First-principles data

Nb4CN2 (space group I4/mmm) by PET-MAD-S 1.6 (machine-learned potential) -> formation energy -0.99 eV/atom
AgCu2Sn (space group P-6m2) by r2SCAN -> formation energy 0.21 eV/atom
RbSnAs (space group P63mc) by PET-MAD-S 1.6 (machine-learned potential) -> formation energy -0.49 eV/atom
L12 TiPd3 by PBE -> formation energy -0.65 eV/atom; vs experiment: TiPd3 (P63/mmc): formation enthalpy = -260 kJ/mol (powder, direct synthesis calorimetry)
SrGa2 (space group P6/mmm) by PBEsol -> formation energy -0.52 eV/atom
Nb2TaC3 (space group P-3m1) by optB86b-vdW -> formation energy -0.68 eV/atom
AuPd2CuSn2 (space group P-3m1) by PBEsol -> formation energy -0.28 eV/atom
LiAlGe (space group P4/nmm) by WC -> formation energy -0.26 eV/atom
ZrInN2 (space group P4/mmm), 1:1 superlattice by WC -> formation energy -0.70 eV/atom
ordered AlSb0.25As0.75 (space group P-43m) by revPBE+D3(BJ) (remark: doubtful: it includes the strain energy of another functional's geometry) -> formation energy -0.26 eV/atom
ordered Sc0.25Al0.75N (space group P3m1) by PBEsol -> formation energy -1.50 eV/atom
TiNbC (space group P3m1) by PET-OMat-S (machine-learned potential) -> formation energy -0.57 eV/atom
BaAlSi (space group P-6m2) by PBEsol -> formation energy -0.42 eV/atom
Sc2BC2 (space group I4/mmm) by LDA -> formation energy -0.64 eV/atom
ScInN2 (space group R-3m) by vdW-DF2 -> formation energy -0.94 eV/atom
ZrNiGe half-Heusler by PET-OMat-S (machine-learned potential) -> formation energy -0.77 eV/atom